Calculated properties

We ran DFT-r2SCAN on RbKTc2Cl6 (Fm-3m) and found that its computed energy band gap is 1.78 eV.

We ran DFT-HSE06 on KScHfO<sub>4</sub> (Pmma, no. 51) and found that its computed energy band gap is 5.84 eV.

When Li2Se (P63mc) is calculated with DFT-HSE06, the computed energy band gap is 3.75 eV.

We ran DFT-r2SCAN on Ce<sub>3</sub>Np<sub>2</sub>O<sub>10</sub> (R-3m, no. 166) and found that its computed energy band gap is 0.36 eV.

When RbTl2SbF6 (P1) is calculated with DFT-HSE06, the computed energy band gap is 4.77 eV.

We ran PBE+U on CrPu<sub>2</sub>VO<sub>6</sub> (P2<sub>1</sub>/c, no. 14) and found that its computed energy band gap is 0.00 eV.

We ran r²SCAN+rVV10 on BaSrI<sub>4</sub> (Pmn2<sub>1</sub>, no. 31) and found that its computed energy band gap is 3.77 eV.

When Na<sub>4</sub>MoO<sub>5</sub> (P-1, no. 2) is calculated with DFT-PBE, the computed energy band gap is 2.78 eV.

When RaWO<sub>4</sub> (I4<sub>1</sub>/a, no. 88) is calculated with DFT-PBE, the computed energy band gap is 4.78 eV.

In experiments on Tl2Hg3S4 (C2/c), the optical gap is 2.05 eV (at an unstated temperature). When Tl2Hg3S4 (C2) is calculated with optB88-vdW, the computed energy band gap is 0.96 eV.

When Cu5ScS4 (C2/m) is calculated with DFT-HSE06, the computed energy band gap is 1.47 eV.

When HoAgSe<sub>2</sub> (P2/m, no. 10) is calculated with DFT-HSE06 (remark: 4f levels left out), the computed energy band gap is 2.38 eV.

When LiCuO<sub>2</sub> (C2/m, no. 12) is calculated with r²SCAN+rVV10, the computed energy band gap is 0.72 eV.

We ran r²SCAN+rVV10 on GdNiZnGa<sub>3</sub> (Cmcm, no. 63) and found that its computed energy band gap is 0.00 eV.

When (H<sub>3</sub>O)YF<sub>4</sub> (Cc, no. 9) is calculated with DFT-PBE, the computed energy band gap is 6.96 eV.

Experimentally, CsAgCl2 (Cmcm) has a band gap of 4.17 eV (powder, UV-vis absorption). When CsAgCl<sub>2</sub> (I4/mcm, no. 140) is calculated with DD-r²SCANH with spin-orbit coupling, the computed energy band gap is 5.20 eV.

When Sr<sub>3</sub>BiI<sub>3</sub> (Pm-3m, no. 221) is calculated with DFT-r2SCAN, the computed energy band gap is 1.59 eV.

We ran DFT-r2SCAN on LiPd<sub>2</sub>Cd (Fm-3m, no. 225) and found that its computed energy band gap is 0.00 eV.

When MgBr<sub>2</sub>·9H<sub>2</sub>O (C2/c, no. 15) is calculated with GW (G0W0@r²SCAN), the computed energy band gap is 7.87 eV.

When Rb<sub>2</sub>K<sub>2</sub>BeP<sub>2</sub> (R-3m, no. 166) is calculated with HSEsol, the computed energy band gap is 1.62 eV.

When half-Heusler LiMgSb (F-43m, no. 216) is calculated with DFT-HSE06, the computed energy band gap is 1.45 eV.

We ran DFT-HSE06 on RbScO<sub>2</sub> (P-6m2, no. 187) and found that its computed energy band gap is 4.07 eV.

We ran DFT-HSE06 on RbAgS (I4/mmm, no. 139) and found that its computed energy band gap is 2.65 eV.

When Ba<sub>6</sub>V<sub>2</sub>W<sub>2</sub>O<sub>17</sub> (R-3m, no. 166) is calculated with DFT-HSE06, the computed energy band gap is 4.23 eV.